DFT results

formula	space group	case	functional	remark	result	lab value
calcite CaCO3	-	-	r2SCAN meta-GGA	-	electron effective mass m* 1.85 m0	-
BN	F-43m, No. 216	-2.4% uniaxial strain along [110]	non-SCC DFTB (tight binding)	-	hole effective mass (harmonic mean over directions) 0.612 m0; strain-induced change in total energy 8.195 meV atom⁻¹; σ_uniaxial (tensile > 0) -17.89 GPa	-
rock-salt TaC	Fm-3m	+1.2% uniaxial strain along [001]	r2SCAN meta-GGA	-	ρph(300 K) in the ab plane 19.46 micro-ohm cm; ρph(300 K) along c 25.51 micro-ohm cm; total EPC strength λ 1.038; average distance an electron travels between collisions at 300 K 3.433 nm	unstrained TaC (Fm-3m): resistivity 25 μΩ cm (295 K, handbook value); unstrained TaC (fcc, Fm-3m): resistivity 30 μΩ cm (293 K); unstrained TaC (rock salt, Fm-3m): electron–phonon coupling constant 0.65 (powder, by McMillan's formula, specific heat and Tc with McMillan formula)
Cu3Au-type InPt3	-	-0.5% biaxial strain in the (001) plane	MACE-MPA-0 (machine-learned potential)	-	cell volume per atom 16.6 Å³/atom	unstrained InPt3 (Pm-3m): volume 15.86 Å³/atom (diffraction)
CaC2	I4/mmm	+0.8% biaxial strain in the (100) plane	PET-OMAD-S (machine-learned potential)	-	strain-induced change in total energy 1.114 meV atom⁻¹; mean in-plane stress σ∥ (positive = tensile) 1.427 GPa	-
Ba2NH	R-3m	-1% biaxial strain in the (0001) plane	HSE06@PBE	-	theoretical electronic band gap 1.98 eV	-
NaIn	Fd-3m	-	DFT-LDA	-	cell volume per atom 23.1 Å³/atom	volume 24.63 Å³/atom (diffraction)
YTaO4	I41/amd	-	DFT (PBE)	without LO-TO splitting	maximum zone-center phonon frequency (no LO-TO splitting) 903 cm-1	YTaO4 (M fergusonite (monoclinic)): highest zone-centre phonon 825 cm⁻¹ (Raman-active modes only, Raman spectroscopy)
rock-salt BaSe	-	-1% uniaxial strain along [110]	DFT (PBEsol)	-	softest optical mode frequency at q = 0 (negative if unstable) 106.5 cm-1; mean phonon thermal conductivity κph at a temperature of 300 K 8.412 W m⁻¹ K⁻¹; average lattice thermal conductivity of the isotopically pure crystal at 300 K 8.637 W m⁻¹ K⁻¹	-
ordered Sc0.5Al0.5N	P3m1, No. 156	+2.4% biaxial strain in the (0001) plane	DFT (PBEsol)	-	elastic stiffness coefficient c33 96.66 GPa; elastic stiffness coefficient c44 99.33 GPa; strain-induced change in total energy 6.443 meV atom⁻¹; mean in-plane stress σ∥ (positive = tensile) 2.894 GPa; νH 0.329; polycrystalline longitudinal elastic wave velocity vl 6.723 km s⁻¹	-
WNbSi4	Cmmm, No. 65	-	DFT (PBEsol)	-	ρ_calc 7.761 g/cm³; ⟨dNN⟩ 2.642 Å; lattice parameter a 4.566 Å; b-axis lattice constant 7.987 Å; unit-cell edge length c 4.566 Å; average of the 10 shortest interatomic distances from the Nb site 2.646 Å	-
InTi2	I4/mmm, No. 139	-	DFT (PBEsol)	-	softest optical mode frequency at q = 0 (negative if unstable) 121.8 cm-1	-